Experimentally, EuGa2Se4 (Fddd) has a volume of 26.18 Å³/atom (diffraction). PBE gives EuGa2Se4 (Fddd) a V/N of 27.0 Å^3/atom.
optB88-vdW gives beta-potassium hexafluoroaluminate a V/N of 15.2 Å^3/atom.
When Sb2Te3 (R-3m) is measured, the volume is 31.97 Å³/atom (302 K, diffraction). PET-MAD (a learned potential that was trained on r²SCAN), at its own relaxed structure and not DFT's gives rhombohedral Sb2Te3 (R-3m) a V/N of 34.1 Å^3/atom.
HSEsol predicts that half-Heusler hafnium nickel tin (F-43m) has a formation energy from the elements of -0.77 eV atom⁻¹.
Experiment gives EuO (Fm-3m) a C44 of 54.2 GPa (single crystal, 78 K, ultrasonic velocities). r²SCAN0 predicts that rock-salt europium monoxide has an elastic tensor component C33 of 204 GPa, an elastic tensor component C44 of 55.9 GPa and an elastic tensor component C66 of 55.9 GPa.
Experimentally, Re (P63/mmc) has a Debye temperature of 415 K (calorimetric, low-temperature specific heat). B3LYP gives hcp rhenium (P6_3/mmc) a Debye temperature T_D of 391 K.
When Ba2YTaO6 (Fm-3m) is measured, the band gap is 4.6 eV (powder, diffuse reflectance). PBE+D3 predicts that cubic barium yttrium tantalate has a theoretical direct gap E_g^dir of 3.50 eV.
Measurements on Gd2CuO4 (I4/mmm) find a = 3.89, c = 11.8 Å (diffraction). r²SCAN+U predicts that Gd2CuO4 (I4/mmm) has a unit cell dimension a of 3.887 Å and a lattice parameter c of 11.839 Å.